SnSiO4 in Cmmm / r²SCAN+D3(BJ)-ATM / shear modulus (Hill average): 141.9 GPa / Young's modulus (Hill average): 360.9 GPa
HfWN2 in P-6m2, no. 187 / SevenNet-0 (machine-learned potential) / shear modulus (Hill average): 73.22 GPa / Young's modulus (Hill average): 202.4 GPa / elastic constant C11: 411.4 GPa / elastic constant C12: 263.1 GPa / elastic constant C13: 192.8 GPa / elastic constant C33: 453.6 GPa
CdZnSSe in P3m1 / MACE-MPA-0 (machine-learned potential) / shear modulus (Hill average): 17.94 GPa / Young's modulus (Hill average): 47.87 GPa / elastic constant C11: 70.13 GPa / elastic constant C12: 37.30 GPa / elastic constant C13: 31.02 GPa / elastic constant C33: 96.68 GPa
GaYN2 in P3m1 / DFT (PBEsol) / shear modulus (Hill average): 37.41 GPa / Young's modulus (Hill average): 102.3 GPa / elastic constant C11: 186.7 GPa / elastic constant C12: 90.48 GPa / elastic constant C13: 106.0 GPa
In2AlAs3 in P3m1, no. 156 / DFT (PBE) (remark: doubtful) / shear modulus (Hill average): 27.22 GPa / Young's modulus (Hill average): 69.16 GPa / elastic constant C11: 91.26 GPa / elastic constant C12: 36.31 GPa / elastic constant C13: 24.58 GPa / elastic constant C33: 98.74 GPa
GeSi5 in P3m1, no. 156 / GFN1-xTB (tight binding) / shear modulus (Hill average): 44.38 GPa / Young's modulus (Hill average): 113.0 GPa / elastic constant C11: 149.2 GPa / elastic constant C12: 53.85 GPa / elastic constant C13: 46.14 GPa / elastic constant C33: 156.5 GPa
Hg2Zn2S3Se in P3m1, no. 156 / SevenNet-0 (machine-learned potential) / shear modulus (Hill average): 15.00 GPa / Young's modulus (Hill average): 41.12 GPa / elastic constant C11: 73.22 GPa / elastic constant C12: 43.60 GPa / elastic constant C13: 37.23 GPa / elastic constant C33: 96.06 GPa
α-quartz GeO2 / DFT (PBEsol) / shear modulus (Hill average): 25.09 GPa / Young's modulus (Hill average): 61.58 GPa / elastic constant C11: 56.63 GPa / elastic constant C12: 20.54 GPa / elastic constant C13: 23.60 GPa [experimental value: C11 64 GPa (single crystal, Brillouin scattering), C12 22 GPa (single crystal, Brillouin scattering), C13 32 GPa (single crystal, Brillouin scattering); GeO2 (amorphous, glass): Young's modulus 43.3 GPa; GeO2 (amorphous, vitreous): shear modulus 18.1 GPa (298 K)]
wurtzite AlAs / DFT (PBEsol) / shear modulus (Hill average): 38.01 GPa / Young's modulus (Hill average): 97.03 GPa / elastic constant C11: 128.3 GPa / elastic constant C12: 50.67 GPa / elastic constant C13: 36.47 GPa [experimental value: AlAs (F-43m): shear modulus 44 GPa, Young's modulus 116 GPa]
CoTi in Pm-3m, on the lattice of CoFe / PET-OMat-S (machine-learned potential) / shear modulus (Hill average): 50.92 GPa / Young's modulus (Hill average): 144.2 GPa / elastic constant C11: 314.2 GPa / elastic constant C12: 271.4 GPa / elastic constant C44: 89.71 GPa / Poisson's ratio (Hill average): 0.416 [experimental value: unstrained CoTi (Pm-3m): shear modulus 54 GPa, Young's modulus 143 GPa, C11 203 GPa (rectangular parallelepiped resonance), C12 129 GPa (rectangular parallelepiped resonance), C44 68 GPa (rectangular parallelepiped resonance)]
Al6C3P2 in R-3m / MACE-MPA-0 (machine-learned potential) / shear modulus (Hill average): 45.36 GPa / Young's modulus (Hill average): 121.2 GPa / elastic constant C11: 171.3 GPa / elastic constant C12: 92.04 GPa / elastic constant C13: 78.04 GPa / elastic constant C33: 297.0 GPa
Ca3BAsO3 in P6_3/mmc, no. 194 / MACE-MPA-0 (machine-learned potential) / shear modulus (Hill average): 39.75 GPa / Young's modulus (Hill average): 97.36 GPa / elastic constant C11: 131.1 GPa / elastic constant C12: 35.05 GPa / elastic constant C13: 21.53 GPa / elastic constant C33: 115.0 GPa